DFT results

Compound & Space group & System & Method & Remark & Result & observed \\
\hline
Ga6P5As & #115 & uniaxially strained by +0.5% along [100] & GLLB-SC & - & electron effective mass 0.32 m_e & - \\
Y2CdS4 thiospinel & - & under biaxial strain of -0.5% in the (001) plane & LDA & - & average volume per atom 23.8 Å3/atom & - \\
Pb2TeSe & P4/mmm & - & rev-vdW-DF2 & - & formation enthalpy -0.45 eV per atom & - \\
hexagonal HfB2 & - & - & r²SCAN & without LO-TO splitting & highest Γ-point phonon frequency 816 cm^-1 & - \\
TiW & #221 & ε = +2.4% along [111], all other strain components zero & GGA-PBEsol & - & lowest q = 0 optical phonon frequency ν_opt (minus sign if imaginary) 234.9 cm^-1 & - \\
Cd2Re2O7 & #227 & - & SevenNet-l3i5 (machine-learned potential) & - & average volume per atom 12.7 Å3/atom & volume 12.13 Å³/atom (diffraction) \\
CuSe & #129 & - & r²SCAN+D3(BJ) & - & average volume per atom 18.6 Å3/atom & CuSe (P63/mmc): volume 19.31 Å³/atom (diffraction) \\
NiCl2 & - & ultrathin sheet & revPBE & - & magnetic moment per atom 0.67 Bohr magnetons per atom & - \\
Fe7Ni & #65 & - & MACE-MPA-0 (machine-learned potential) & - & formation enthalpy 0.02 eV per atom & - \\
Pd3In2PCl & #160 & under an applied pressure of 2.5 GPa & GGA-PBEsol & - & DOS near EF (about ±0.2 eV) 0.352 states/eV per atom & - \\
Co6ZnGeC2 & #123 & under biaxial strain of -1.6% in the (001) plane & r²SCAN & - & average volume per atom 9.9 Å3/atom & - \\
TiVHfS6 & - & ultrathin sheet & r²SCAN+rVV10 & doubtful: so small a gap may close between the k-points & calculated band gap Eg 0.03 eV & - \\
Ta2CN & Imm2 & Imm2 order with 62% unlike pairs & GGA-PBE & - & DOS near EF (about ±0.4 eV) 0.501 states/eV per atom & - \\
Hg2SeTe & P3m1 & on the lattice of Cd2SeTe & GGA-PBE & - & lowest q = 0 optical phonon frequency ν_opt (minus sign if imaginary) 16.40 cm^-1 & - \\
LiCuIBr & #156 & - & GGA-PBEsol & - & static k value 6.2 & - \\
Li2TaSbO6 & #146 & - & CHGNet 0.3.0+D3(BJ) (machine-learned potential) & - & elastic stiffness coefficient c44 4.00 GPa; Hill-averaged Poisson ratio 0.390 & - \\
PtNiSi4 & #166 & - & PET-OMat-S (machine-learned potential) & - & modulus of rigidity (Hill average) 19.69 GPa; Hill-averaged Young's modulus 56.35 GPa; elastic stiffness coefficient c11 161.8 GPa; elastic stiffness coefficient c12 110.7 GPa; elastic stiffness coefficient c13 131.1 GPa; elastic stiffness coefficient c33 164.8 GPa & - \\
TiTaGeSi3 & #21 & under biaxial strain of -3% in the (010) plane & PET-OMat-S (machine-learned potential) & - & average volume per atom 14.3 Å3/atom & - \\
Sr3BiNiO6 & C2/c & - & PBE+U & - & formation enthalpy -2.24 eV per atom & - \\
FeCoSi4 & #166 & under biaxial strain of +2.4% in the (0001) plane & GGA-PBE & - & average volume per atom 13.3 Å3/atom & - \\
BaZrTi2O7 & Imma & - & r²SCAN & - & electron effective mass 0.89 m_e & - \\
K2TaNbO6 & #123 & shear strain of +3% between the [110] and [001] directions & GGA-PBEsol & - & average nearest-neighbour interatomic distance 2.151 Å; shortest bond length from Nb to its first coordination sphere 1.992 Å; longest Nb bond length in the first coordination shell 1.993 Å & - \\
InGaS2 & - & ultrathin sheet, constrained to the InGaSe2 lattice & HSEsol & - & calculated lowest direct bandgap 2.203 eV & - \\
EuMoB2 & #74 & - & PBE+U & - & lattice constant a 4.337 Å; lattice parameter b 5.690 Å; lattice constant c 10.75 Å & - \\
FeGe2 & Fmmm & at 10 GPa & GGA-PBEsol & - & DOS near EF (about ±0.4 eV) 0.461 states/eV per atom; largest on-site spin moment 1.139 μB & FeGe2 (I4/mcm) at ambient pressure: ordered moment 1 μB (for Fe, 4.2 K, approximate) \\
Cd3Be3SSe5 & P3m1 & -4.5% biaxial strain in the (0001) plane, other dimensions held & GGA-PBE & - & electron effective mass 0.15 m_e & - \\
W3Mo3B2P2 & #38 & under biaxial strain of -2% in the (001) plane & GGA-PBEsol & - & DOS near EF (about ±0.2 eV) 0.545 states/eV per atom; energy relative to the unstrained structure 13.95 meV per atom; half-trace of the in-plane stress tensor (compression negative) -8.767 GPa & - \\
α-Al2S3 & P61 & - & GGA-PBE & - & lattice constant a 6.625 Å; lattice constant c 17.32 Å; ρ 2.272 g cm⁻³; average nearest-neighbour interatomic distance 2.267 Å & a = 6.423, c = 17.83 Å (single crystal, X-ray diffraction), density 2.37 g/cm³ \\
MgZnAl4S8 & #216 & - & GGA-PBE & - & average volume per atom 18.8 Å3/atom & - \\
NbMo3S8 & #44 & uniaxially strained by -2.4% along [100] & PBE+D3(BJ) & - & calculated band gap Eg 0.00 eV & - \\
CrTeO6 & #99 & - & GGA-PBEsol & - & average volume per atom 12.9 Å3/atom & - \\
Cs2PbCdCl6 & #123 & under biaxial strain of +1% in the (001) plane & HSE06@PBE & - & calculated lowest direct bandgap 3.122 eV & - \\